DFT results

1. hafnium iron tin carbide Hf3Fe6Sn2C (No. 164): LDA (remark: doubtful: it includes the strain energy of another functional's geometry) heat of formation 0.03 eV per atom
2. scandium yttrium gallium nitride Sc2YGa3N6 (No. 6): MACE-MPA-0 (machine-learned potential) (remark: without LO-TO splitting) highest optical phonon frequency at Γ 587 cm-1
3. InAgCu2 (P-3m1): PBEsol mean atomic volume 15.7 Å^3/atom
4. Li2InPb intermetallic (No. 225): r2SCAN (remark: without LO-TO splitting) highest optical phonon frequency at Γ 272 cm-1
5. magnesium tin selenide Mg2SnSe3 (No. 71), on the lattice of Mg2SnS3: PBEsol (remark: without LO-TO splitting) highest optical phonon frequency at Γ 295 cm-1
6. ReMoC2S2 (No. 10): PBE density of states N(E) averaged over approximately E_F ± 0.2 eV 0.393 states/eV per atom
7. ordered Hg0.75Zn0.25Se0.5Te0.25S0.25 (No. 6), -2% biaxial strain in the (001) plane: AM05 energy relative to the unstrained structure 5.377 meV per atom, mean in-plane stress σ_∥ (positive = tensile) -1.519 GPa
8. ZnCo3C (Pm-3m): PBEsol density of states N(E) averaged over approximately E_F ± 0.2 eV 0.826 states/eV per atom, spin polarization ratio near the Fermi energy -53.71 %, maximum site-projected spin moment 0.364 μ_B
9. ordered InP0.25As0.75 (No. 25), +3.6% biaxial strain in the (001) plane: LDA theoretical E_gap 0.00 eV
10. ordered GaSe0.25S0.75 (No. 156), +3.6% biaxial strain in the (0001) plane, other dimensions held: PET-OMAD-S+D3(BJ) (machine-learned potential) energy relative to the unstrained structure 22.46 meV per atom, mean in-plane stress σ_∥ (positive = tensile) 4.373 GPa
11. cubic ZrPbO3 (No. 221): PBE (remark: doubtful) directionally averaged hole effective mass (harmonic mean) 1.642 m0
12. CuCoNi2Al4 intermetallic (No. 47), -2% uniaxial strain along [010]: PBEsol density of states N(E) averaged over approximately E_F ± 0.2 eV 0.471 states/eV per atom, energy relative to the unstrained structure 1.793 meV per atom, σ_uniaxial (tensile > 0) -2.232 GPa
13. tin tungsten selenide SnWSe4 (No. 156), at 4 GPa: LDA density of states N(E) averaged over approximately E_F ± 0.2 eV 0.271 states/eV per atom
14. magnesium iron oxide MgFeO3 (No. 148), +1% uniaxial strain along [0001]: LDA density of states N(E) averaged over approximately E_F ± 0.2 eV 0.557 states/eV per atom, spin polarization ratio near the Fermi energy -99.99 %, maximum site-projected spin moment 1.659 μ_B
15. TiTaNbC3 (I4mm), +0.8% biaxial strain in the (001) plane: PBEsol density of states N(E) averaged over approximately E_F ± 0.2 eV 0.323 states/eV per atom, energy relative to the unstrained structure 3.275 meV per atom, mean in-plane stress σ_∥ (positive = tensile) 5.974 GPa
16. CoPtNi2 intermetallic (No. 12): r2SCAN (remark: doubtful: it includes the strain energy of another functional's geometry) heat of formation -0.05 eV per atom
17. Cu6AuSn (P4/mmm): SevenNet-l3i5 (machine-learned potential) bulk elastic modulus 132 GPa
18. MgCdSnGeO6 (R3), +3% biaxial strain in the (0001) plane, other dimensions held: vdW-DF-cx directionally averaged hole effective mass (harmonic mean) 1.984 m0, energy relative to the unstrained structure 24.94 meV per atom, mean in-plane stress σ_∥ (positive = tensile) 10.92 GPa
19. MoSeO4 (No. 10): PBEsol density of states N(E) averaged over approximately E_F ± 0.4 eV 0.401 states/eV per atom, maximum site-projected spin moment 0.955 μ_B
20. ordered ZnS0.2Se0.4Te0.4 (No. 44), -1.6% uniaxial strain along [100]: SCAN theoretical E_gap 1.34 eV
21. In2Ga4N3Sb3 (No. 8): PBEsol (remark: doubtful) density of states N(E) averaged over approximately E_F ± 0.4 eV 0.257 states/eV per atom
22. ordered CdSe0.2Te0.8 (No. 12): PET-OMAD-S (machine-learned potential) mean atomic volume 26.1 Å^3/atom
23. manganese zinc oxide MnZnO2 (No. 156), +0.8% uniaxial strain along [1-100]: PBEsol (remark: not the ground state) a-axis lattice constant 3.316 Å, c 10.60 Å, D_calc 5.042 g/cc, mean nearest-neighbour distance 2.006 Å, shortest O nearest-neighbour distance 1.985 Å, longest O–X distance (X = first-shell neighbor) 2.047 Å
24. SnWO5 (Pm), +2.25% biaxial strain in the (010) plane, other dimensions held: r2SCAN mean nearest-neighbour distance 1.898 Å, shortest W nearest-neighbour distance 1.811 Å, longest W–X distance (X = first-shell neighbor) 2.085 Å
25. hexagonal BN, +1.5% biaxial strain in the (0001) plane: rev-vdW-DF2 mean atomic volume 9.2 Å^3/atom; vs measured: unstrained BN (P63/mmc): volume = 9.04 Å³/atom (diffraction)
26. AsNbO4 (No. 33), +0.8% uniaxial strain along [001]: MACE-MPA-0 (machine-learned potential) energy relative to the unstrained structure 0.352 meV per atom, σ_uniaxial (tensile > 0) 0.979 GPa
27. half-Heusler YNiBi (F-43m), +1.5% biaxial strain in the (001) plane: PET-OMAD-S (machine-learned potential) (remark: without LO-TO splitting) highest optical phonon frequency at Γ 183 cm-1
28. GeO, sheet: PBE ionisation energy 5.65 eV
29. Ca3Ba2As2O2 (No. 139): PBEsol (remark: without LO-TO splitting) highest optical phonon frequency at Γ 378 cm-1
30. 3C-SiC (F-43m), -0.75% uniaxial strain along [110]: GFN1-xTB (tight binding) (remark: doubtful) CBM effective mass 0.43 m0; vs measured: unstrained SiC (zincblende, F-43m): electron mass = 0.31 m_e
31. cobalt nickel boride CoNi2B3 (No. 63): LDA density of states N(E) averaged over approximately E_F ± 0.4 eV 0.421 states/eV per atom
32. Ti3Mn3Sn2 (P-6m2): SevenNet-l3i5 (machine-learned potential) heat of formation -0.17 eV per atom